DFT results

At the PBEsol level, tetragonal B$_5$N$_2$P$_2$As in I-4m2 (under uniaxial strain of -1% in the [001] direction) (remark: doubtful: the gap is so narrow that the bands may be crossed or inverted) shows a calculated smallest direct gap of 0.058 eV.

At the HSE06 level, orthorhombic Mg$_2$SnO$_4$ (magnesium orthostannate) in Cmc2$_1$ shows a calculated smallest direct gap of 4.433 eV.

At the r2SCAN level, rhombohedral Sc$_2$S$_3$ (scandium(III) sulfide) in R-3 (at a pressure of 2 GPa) shows a calculated smallest direct gap of 2.063 eV. Experiment gives Sc2S3 (Fddd) at ambient pressure a band gap of 2.8 eV.

According to DSH+SOC, half-Heusler ZrCoBi (under uniaxial strain of +2% in the [110] direction) has a calculated smallest direct gap of 1.366 eV.

According to PBE0, InN (indium nitride) (ε$_{biax}$ = -4.5% in the (10-10) plane) has a calculated smallest direct gap of 1.302 eV. In the lab, unstrained InN (P63mc) shows a band gap of 0.7 eV (approximate).

According to PBEsol, Mg3ZnO4 in C2/m (at 1.5 GPa) has a calculated smallest direct gap of 3.696 eV.

At the MS-PBEl level, trigonal selenium in P3$_1$21 shows a calculated smallest direct gap of 1.293 eV. When Se (P3121) is measured, the smallest direct gap is 1.95 eV (at an unstated temperature).

At the DD-RSH-CAM level, monoclinic Zn$_2$Si$_2$PAs$_3$ in C2 (+3% equibiaxial strain in (001), other strain components zero) shows a calculated smallest direct gap of 1.789 eV.

According to WC, LaYV2O8 in I-4m2 has a calculated smallest direct gap of 2.971 eV.

According to rVV10, tetragonal ZnWO$_4$ (zinc tungstate) in I4$_1$/a has a calculated smallest direct gap of 2.140 eV.

At the DD-r²SCANH level, CaAl2S4 in R-3m shows a calculated smallest direct gap of 3.670 eV. Measurements on CaAl2S4 (Fddd) find a band gap of 4.63 eV (single crystal, 300 K, optical energy gap).

At the rMGGAC level, trigonal Mg$_2$HgZnTe$_4$ in P3m1 shows a calculated smallest direct gap of 1.952 eV.

According to r²SCAN-L, GaAl2N3 in Cmc21 has a calculated smallest direct gap of 3.683 eV. When GaAl2N3 (alloy, P63mc) is measured, the band gap is 4.87 eV (film, optical transmittance and reflectance).

According to HISS, ScAuSe2 in R3m has a calculated smallest direct gap of 2.169 eV.

According to TASK, orthorhombic Cs$_3$RbBr$_4$ in Cmmm (under uniaxial strain of +1% in the [001] direction) has a calculated smallest direct gap of 7.558 eV.

According to HISS, Ba3B2Ti3O12 in P-62m (+1.6% biaxial strain in the (0001) plane, other dimensions held) has a calculated smallest direct gap of 4.848 eV.